Task: estimate the PBE0 result for CuPt-ordered InP0.5As0.5 (space group R3m, no. 160).
Answer: calculated smallest direct gap 1.254 eV

Task: estimate the r²SCAN result for cubic perovskite lead metastannate.
Answer: calculated smallest direct gap 3.297 eV
Experiment gives PbSnO3 (Fd-3m) a band gap of 2.8 eV (powder, UV-vis diffuse reflectance).

Q: What does PBE0 give for P4S5 (space group P21/m) (+1.5% uniaxial strain along [001], other dimensions held)?
A: The calculated smallest direct gap is 4.115 eV.

Task: estimate the GW (G0W0@PBE) result for CsCl-type RbI (space group Pm-3m) (+2% biaxial strain in the (001) plane).
Answer: calculated smallest direct gap 5.637 eV
When unstrained RbI (rocksalt, Fm-3m) is measured, the band gap is 6.1 eV.

Q: What does mBJ give for rhombohedral SrAl2HfO6 (space group R32, no. 155)?
A: The calculated smallest direct gap is 5.182 eV.

Task: estimate the r²SCAN result for trigonal Sc2Ge2Te5 (space group P-3m1, no. 164) (+6.75% shear strain between [1-100] and [0001]).
Answer: calculated smallest direct gap 0.723 eV

Task: estimate the r2SCAN+D4 result for monoclinic Li4SiCS6 (space group C2, no. 5).
Answer: calculated smallest direct gap 1.773 eV

Q: What does HSE give for zinc-blende aluminum monophosphide (-0.8% biaxial strain in the (001) plane)?
A: The calculated smallest direct gap is 4.044 eV.
As measured, unstrained AlP (zincblende, F-43m) has a smallest direct gap of 3.63 eV (4 K, optical).

Task: estimate the vdW-DF-cx result for AlBN2 (space group P3m1).
Answer: calculated smallest direct gap 2.758 eV

Q: What does PBE+D3 give for monoclinic ordered In0.5Al0.5GaS3 (space group Cm, no. 8) (+1.5% uniaxial strain along [010])?
A: The calculated smallest direct gap is 1.563 eV.

Q: What does DFT-LDA give for Janus SnSSe (space group P3m1)?
A: The calculated smallest direct gap is 1.109 eV.

Q: What does GGA-PBE give for trigonal PbSn2C3 (space group P3m1, no. 156) (-2% uniaxial strain along [0001]) (remark: doubtful: the gap is so narrow that the bands may be crossed or inverted)?
A: The calculated smallest direct gap is 0.148 eV.

Q: What does r2SCANh give for Pb2HfTiO6 (space group Pmm2) (+1.6% biaxial strain in the (001) plane, other dimensions held) (remark: doubtful: the k-points may have missed a band edge, or a crossing of bands)?
A: The calculated smallest direct gap is 3.506 eV.

Q: What does DFT-LDA give for trigonal Si3H (space group P-3m1, no. 164)?
A: The calculated smallest direct gap is 1.398 eV.

Q: What does HSE06@PBE give for a sheet of SbInSe2Te (+2% biaxial strain in its plane)?
A: The calculated smallest direct gap is 0.752 eV.

Q: What does HSE06@PBE give for tetragonal CaPbZrHfO6 (space group I-4, no. 82) (on the lattice of SrPbZrHfO6)?
A: The calculated smallest direct gap is 4.771 eV.

Q: What does PBE0 give for Cd5SSe2Te2 (space group Imm2)?
A: The calculated smallest direct gap is 1.930 eV.

Task: estimate the HSE result for tetragonal Sc2BiO4Br (space group P4/mmm, no. 123).
Answer: calculated smallest direct gap 3.590 eV

Q: What does HSE give for trigonal MgZnAsCl (space group P3m1, no. 156)?
A: The calculated smallest direct gap is 0.348 eV.

Q: What does GGA-PBEsol give for rhombohedral ordered Mg0.4Zn0.6S0.6Se0.4 (space group R3m, no. 160)?
A: The calculated smallest direct gap is 1.826 eV.

Q: What does HSE give for orthorhombic LaPb2TaO6 (space group Pmm2, no. 25)?
A: The calculated smallest direct gap is 3.042 eV.

Task: estimate the PBE0@PBE result for trigonal ordered W0.5Mo0.5Se2 (space group P-3m1, no. 164) (+1.5% biaxial strain in the (0001) plane).
Answer: calculated smallest direct gap 2.461 eV
In the lab, unstrained W0.5Mo0.5Se2 (alloy, P63/mmc) shows a smallest direct gap of 1.56 eV (optical absorption at room temperature).

Task: estimate the HSE06@PBE result for orthorhombic LiAsWO6 (space group Imma, no. 74).
Answer: calculated smallest direct gap 4.506 eV

Task: estimate the revTPSS result for chalcopyrite AgGaS2 (space group I-42d) (+2% biaxial strain in the (001) plane).
Answer: calculated smallest direct gap 0.970 eV
When unstrained AgGaS2 (chalcopyrite, I-42d) is measured, the band gap is 2.75 eV.